formula; symmetry; case; lab value; method; magnetic moment [μB/atom]
rhombohedral manganese monoselenide; R-3m; -; -; vdW-DF; 0.00
rhombohedral Fe4CoPt2Ni; R3m; -; -; r²SCAN; 1.92
tetragonal Ru6GeSi; P4/mmm; -; -; RPBE; 0.17
cubic Mo6CoAg; Pm-3; +0.8% (001) biaxial strain; -; GGA-PBEsol; 0.16
tetragonal FeCoNi; I4mm; +1% (100) biaxial strain; unstrained Fe0.3333Co0.3333Ni0.3333 (alloy, Fm-3m): saturation moment per atom 1.7 μB (5 K, SQUID magnetometry); GGA-PBEsol; 1.64
MnCr2O4; I41md; -; MnCr2O4 (spinel, Fd-3m): saturation moment per atom 0.171 μB; WC; 0.00
TiTa4Ni3; I4/mcm; -; -; GGA-PBE; 0.00
NiAs-type chromium(II) telluride; P63/mmc; shear strain of +5.4% between the [1-100] and [0001] directions; unstrained CrTe (P63/mmc): saturation moment per atom 1.25 μB; GGA-PBE; 1.92
tetragonal Ni3Ag4; I4/mmm; in the Ni3Cu4 lattice; -; vdW-DF-C09; 0.09
PtPd2Co3Si3; Amm2; -; -; revTPSS; 0.27
orthorhombic WVO4; Pmn21; +3% (010) biaxial strain; -; rSCAN; 0.35
orthorhombic YCr5Fe7; Imm2; +1% (001) biaxial strain; -; GGA-PBEsol; 0.54
monoclinic MoCr3O8; P2/m; [001] axis strained uniaxially by -2.4%; -; GGA-PBE; 0.59
IrCoAl2; P4/mmm; -; -; SCAN; 0.10
VNCl; Cmmm; -; -; PBEsol+U; 0.33
cubic CuTi; Pm-3m; in the CuZr lattice; -; WC; 0.44